Calculated properties

ordered Rb₀.₅Li₀.₅Cl (P4/nmm) by HSE06 hybrid DFT -> calculated band gap Eg 6.08 eV
W3S5Te (Cm) by r²SCAN+D3(BJ) -> volume 19.4 Å3/atom
In₆P₄SbAs (Cm), biaxially strained by -3% in the (010) plane by DFT (PBEsol) -> min. optical phonon freq. at Γ (imag. as negative) 26.52 1/cm
YScO4 (Cm), -1% biaxial strain in the (010) plane by SOGGA -> calculated band gap Eg 3.53 eV
Sr₂Y₃ScO₈ (Pmn2₁) by DFT (PBEsol) -> aggregate compressional wave velocity VP 6.366 km/s, transverse acoustic velocity vT in polycrystalline form 3.606 km/s, θD from elastic constants 498.7 K
BaSr2S3 (P-3m1) by HSE06 hybrid DFT -> calculated minimum direct band gap 3.663 eV
1T-HfTe2 (P-3m1), at 0.5 GPa by HSE06+D3(BJ) -> calculated band gap Eg 0.00 eV
Ti2ZnGa5 (Cmmm) by HISS+SOC -> volume 15.3 Å3/atom
Hf4InGaN2 (P-6m2) by r²SCAN+D3(BJ) -> volume 15.9 Å3/atom
L10 NiPt by TM -> magnetization M 0.53 μ_B/atom [measured: Ni0.5Pt0.5 (alloy, Fm-3m): saturation moment per atom 0.22 μB (average moment per atom)]
Ga₂AlP₂Sb (I-4m2), at 4.5 gigapascals by r2SCAN meta-GGA -> relative change in volume ΔV/V0 -5.194 %
Hf₂V₃Co (R-3m) by HSEsol -> volume 15.0 Å3/atom
Li2ZnSnS2Se2 (C2) by DFT (PBEsol) -> ε∞ (isotropic average) 5.964, mean long-wavelength refractive index 2.442
Ag₃PdNi (P2/m), at 8 gigapascals by HSE12 (remark: doubtful: the cell isn't fully relaxed) -> DOS near EF (about ±0.2 eV) 0.215 states/eV per atom, degree of spin polarisation around EF 0.03 %, largest single-site spin moment (m_max) 1.019 μ_B
YSn (Cmcm) by HSE06 hybrid DFT (remark: without LO-TO splitting) -> highest Γ-point phonon frequency 180 1/cm
Ti4TaCo3 (P4/mmm), +1.6% uniaxial strain along [110] by r2SCAN meta-GGA -> cell length a 3.010 Å, cell parameter along the c axis 12.43 Å, volumetric mass density 8.100 g/cm³, average nearest-neighbor distance ⟨dNN⟩ 2.580 Å, smallest first-neighbour distance of titanium 2.523 Å, maximum distance from Ti to its first-shell neighbors 3.010 Å